First-principles data

compound, symmetry, system, method, remark, result, experiment
GaAl₂PAs₂, I4̄m2, -, PBEsol+D3, -, calculated minimum direct band gap 1.373 eV, -
MgCu2SiSe4, Pmn21, -1.2% uniaxial strain along [010], r2SCAN+D3(BJ)-ATM, -, calculated minimum direct band gap 1.423 eV, -
Si7C, Pmm2, "-2.4% uniaxial strain along [100], other dimensions held", HSE03, -, "strain energy E_s 6.530 meV atom⁻¹; uniaxial stress (+ tensile, − compressive) -5.196 GPa", -
TiNiCuAl, F4̄3m, at 12 GPa, LDA, -, density of states N(E) averaged over approximately E_F ± 0.2 eV 0.462 states/eV per atom; average Fermi velocity 3.245 10⁵ m/s, -
InBr₂I, P6₃/mmc, -, AM05, -, average volume per atom 49 Å³ per atom, -
CuPtAl₂, Pmmm, -, optB88-vdW, -, average volume per atom 14 Å³ per atom, -
2H-silicon carbide, P6₃mc, under +1.5% shear between [11̄00] and [0001], r2SCAN, -, ⟨d_NN⟩ 1.879 Å; distance from carbon to the closest atom in its first coordination shell 1.878 Å; longest center-to-vertex distance in the C coordination polyhedron 1.897 Å, -
SrAgO2, P4/mmm, -, PBEsol, -, bulk modulus B 106 GPa, -
ZrOs, R3̄m, -, PBEsol, -, average volume per atom 17 Å³ per atom, ZrOs (Pm-3m): volume 17.37 Å³/atom (diffraction)
MoMnFeAl, P4mm, -, PBEsol, -, density of states N(E) averaged over approximately E_F ± 0.2 eV 0.449 states/eV per atom; average Fermi velocity 2.546 10⁵ m/s, -
ZnSnP₂ (zinc tin phosphide), P4̄m2, under biaxial strain of -1% in the (001) plane, r2SCAN, -, strain component in the direction normal to (001) 0.961 %, -
NaLi₃S₂, P4̄m2, -, PBEsol, -, minimum optical phonon frequency ω_min at the Γ point (imaginary modes negative) 136.6 cm⁻¹; Tr(κ_L)/3 at 300 K 2.469 W/(m K); lattice thermal conductivity perpendicular to the c axis at 300 K 2.802 W/(m K); lattice thermal conductivity in the c direction at 300 K 1.804 W/(m K); mean κ_lat of the monoisotopic crystal at T = 300 K 2.490 W/(m K), -
BeZn4S3Te2, R3m, +1% biaxial strain in the (10-10) plane, HSE06, -, minimum optical phonon frequency ω_min at the Γ point (imaginary modes negative) 35.85 cm⁻¹, -
Ca3SSe2, P-3m1, -, optPBE-vdW, -, C13 32.38 GPa; C33 90.81 GPa; C44 42.06 GPa; Hill-averaged Poisson ratio 0.220; aggregate compressional wave velocity V_P 5.436 km/s; polycrystalline transverse sound velocity 3.258 km/s, -
Sn₂GeSi, C2, -, LDA, doubtful: so small a gap may close between the k-points, calculated energy gap 0.1 eV, -
NbVNi4, Cmmm, -, PET-OMat-S (machine-learned potential), -, average volume per atom 12 Å³ per atom, -